At the rev-vdW-DF2 level, 1T-HfSe2 [P-3m1] (uniaxially strained by -1% along [11-20]) (remark: without LO-TO splitting) shows a highest optical phonon frequency at Γ of 226 cm-1.
According to DFT (LDA), LaYO3 [P-3m1] (+3.6% biaxial strain in the (0001) plane) (remark: without LO-TO splitting) has a highest optical phonon frequency at Γ of 561 cm-1.
According to MACE-MPA-0 (machine-learned potential), tetragonal FeCo2CSn [P4/mmm] (remark: without LO-TO splitting) has a highest optical phonon frequency at Γ of 539 cm-1.
According to PET-OMat-S (machine-learned potential), rock-salt YSb [Fm-3m] (remark: without LO-TO splitting) has a highest optical phonon frequency at Γ of 152 cm-1.
According to DFT-r2SCAN, a 2D sheet of ZrPI (+2% in-plane biaxial strain) (remark: without LO-TO splitting) has a highest optical phonon frequency at Γ of 296 cm-1.
At the PET-OMat-S (machine-learned potential) level, AuCu I (ε_biax = +1% in the (001) plane) (remark: doubtful: it relaxed to a cell whose proportions differ from the given one's by over 8%; without LO-TO splitting) shows a highest optical phonon frequency at Γ of 186 cm-1.
According to CHGNet 0.3.0 (machine-learned potential), rhombohedral LaBiFe2O6 [R3] (remark: without LO-TO splitting) has a highest optical phonon frequency at Γ of 534 cm-1.
According to PBEsol+D3, Cd5S2Se2Te [I-4m2] (-4.5% uniaxial strain along [001]) (remark: without LO-TO splitting) has a highest optical phonon frequency at Γ of 307 cm-1.
According to PET-OMat-S (machine-learned potential), orthorhombic HgInGaS4 [Aem2] (remark: without LO-TO splitting) has a highest optical phonon frequency at Γ of 340 cm-1.
At the SevenNet-l3i5 (machine-learned potential) level, tetragonal Cu3Co2Ni [P4/mmm] (remark: without LO-TO splitting) shows a highest optical phonon frequency at Γ of 323 cm-1.
At the DFT-PBEsol level, cubic perovskite YAlO3 [Pm-3m] (remark: without LO-TO splitting) shows a highest optical phonon frequency at Γ of 796 cm-1.
According to MACE-MPA-0 (machine-learned potential), rock-salt ScSe [Fm-3m] (+0.8% uniaxial strain along [111]) (remark: without LO-TO splitting) has a highest optical phonon frequency at Γ of 192 cm-1.
At the DFT-r2SCAN level, cubic Laves phase SrRh2 (remark: without LO-TO splitting) shows a highest optical phonon frequency at Γ of 214 cm-1.
According to DFT-PBE, cubic IrNiSi [F-43m] (remark: without LO-TO splitting) has a highest optical phonon frequency at Γ of 255 cm-1.
At the MACE-MPA-0 (machine-learned potential) level, monoclinic CuCdZn2O4 [Pm] (remark: without LO-TO splitting) shows a highest optical phonon frequency at Γ of 484 cm-1.
At the Tersoff (force field) level, zinc-blende GaN [F-43m] (+2.4% biaxial strain in the (110) plane) (remark: without LO-TO splitting) shows a highest optical phonon frequency at Γ of 760 cm-1. Experimentally, unstrained GaN (F-43m) has a highest zone-centre phonon of 552 cm⁻¹.
According to PET-MAD-S 1.6 (machine-learned potential), orthorhombic HfGe2SiO8 [Immm] (remark: without LO-TO splitting) has a highest optical phonon frequency at Γ of 898 cm-1.
At the DFT-PBEsol level, orthorhombic Cs2Pb2Br3I3 [Cmmm] (remark: without LO-TO splitting) shows a highest optical phonon frequency at Γ of 131 cm-1.
According to DFT-PBEsol, rutile GeO2 [P42/mnm] (remark: without LO-TO splitting) has a highest optical phonon frequency at Γ of 817 cm-1. As measured, it has a highest zone-centre phonon of 873 cm⁻¹ (rutile-type, 300 K, micro-Raman spectroscopy).
At the PET-OMAD-S (machine-learned potential) level, tetragonal RuPt [P4/mmm] (ε_biax = +1.6% in the (001) plane, all other strains zero) (remark: without LO-TO splitting) shows a highest optical phonon frequency at Γ of 188 cm-1.
According to PET-OMat-S (machine-learned potential), cubic Li2MgTl [Fm-3m] (remark: without LO-TO splitting) has a highest optical phonon frequency at Γ of 308 cm-1.
At the DFT-PBE level, cubic Rb2Se (ε_biax = +2.4% in the (110) plane, all other strains zero) (remark: without LO-TO splitting) shows a highest optical phonon frequency at Γ of 87 cm-1.
At the optB88-vdW level, rock-salt TiN (remark: without LO-TO splitting) shows a highest optical phonon frequency at Γ of 505 cm-1.
According to DFT-PBEsol, monoclinic RbO3Cl [P21/m] (remark: without LO-TO splitting) has a highest optical phonon frequency at Γ of 933 cm-1.